Computed values

When Y2ScO3N (space group R3m) is calculated with HSE06, the theoretical direct gap Eg^dir is 4.07 eV.
We ran HSE06 on monoclinic Ni₁₀Co₇Fe₆Si₇O₄₀ (space group Cm) and found that its theoretical direct gap Eg^dir is 2.28 eV.
We ran HSE06 on BaMn2Sb2 (space group I4/mmm) and found that its theoretical direct gap Eg^dir is 1.08 eV. Measurements on it find a band gap of 0.41 eV (tetragonal ThCr2Si2-type, four-probe electrical resistivity).
When triclinic Bi₂SiTe₅ (space group P1) is calculated with r²SCAN+rVV10, the theoretical direct gap Eg^dir is 0.68 eV.
We ran HSE06 on rhombohedral Sr₃MgTcO₆ (space group R-3c) and found that its theoretical direct gap Eg^dir is 3.38 eV.
We ran HSE06 on monoclinic Zn₃Fe₂GeS₈ (space group Pc) and found that its theoretical direct gap Eg^dir is 2.41 eV, its calculated density is 3.53 g/cm3 and its decomposition energy (negative if stable) is 57 meV/atom.
We ran HSE06 on rhombohedral SrAlC₂ (space group R-3m) and found that its theoretical direct gap Eg^dir is 2.21 eV.
We ran r2SCAN on orthorhombic GaNb₃N₆ (space group Pnma) and found that its theoretical direct gap Eg^dir is 1.43 eV.
When monoclinic Hf₃O₅(O₂) (space group P2₁/m) is calculated with r²SCAN+rVV10, the theoretical direct gap Eg^dir is 4.17 eV.
We ran r2SCAN on monoclinic ZrSi₂N₄ (space group P2₁) and found that its theoretical direct gap Eg^dir is 2.68 eV.
We ran HSEsol on tetragonal Mg₂SnGeP₄ (space group I-4) and found that its theoretical direct gap Eg^dir is 2.11 eV, its calculated density is 3.28 g/cm3 and its decomposition energy (negative if stable) is 19 meV/atom.
We ran HSE06 on orthorhombic MnSe₂ (space group Pnnm) and found that its theoretical direct gap Eg^dir is 0.76 eV.
We ran r²SCAN+U on monoclinic GdNi₃O₆ (space group C2/m) and found that its theoretical direct gap Eg^dir is 0.58 eV.
We ran HSE06 on monoclinic InMo(BO₃)₂ (space group C2/c) and found that its theoretical direct gap Eg^dir is 3.30 eV and its theoretical energy gap including spin-orbit interaction is 3.23 eV.
When cubic MoFeGe (space group F-43m) is calculated with HSE06, the theoretical direct gap Eg^dir is 1.30 eV.
When MgAl2TiO6 (space group P21/c) is calculated with r2SCAN, the theoretical direct gap Eg^dir is 3.53 eV.
We ran rev-vdW-DF2 on monoclinic SnGeS₃ (space group P2₁/m) and found that its theoretical direct gap Eg^dir is 0.76 eV. When SnGeS3 (P21/c) is measured, the band gap is 2.23 eV.
We ran r²SCAN+rVV10 on tetragonal AgHg₂InTe₄ (space group I-42m) and found that its theoretical direct gap Eg^dir is 0.05 eV.
We ran r²SCAN+rVV10 on monoclinic HfO(C₂O₄) (space group C2/c) and found that its theoretical direct gap Eg^dir is 3.39 eV.
When monoclinic Ag₃VO₄ (space group P2₁/c) is calculated with HSEsol, the theoretical direct gap Eg^dir is 2.60 eV, the calculated density is 6.14 g/cm3 and the decomposition energy (negative if stable) is 30 meV/atom.
When orthorhombic AlMoO₄ (space group Cmmm) is calculated with HSE06, the theoretical direct gap Eg^dir is 1.86 eV.
When monoclinic Mg₂Ga₂O₅ (space group C2/m) (spin-unpolarized) is calculated with r2SCAN, the theoretical direct gap Eg^dir is 3.12 eV.
We ran r2SCAN on Li5NbO4 (space group P1) and found that its theoretical direct gap Eg^dir is 1.18 eV.
We ran r²SCAN+rVV10 on monoclinic BiSbSe₄ (space group C2/m) and found that its theoretical direct gap Eg^dir is 1.32 eV.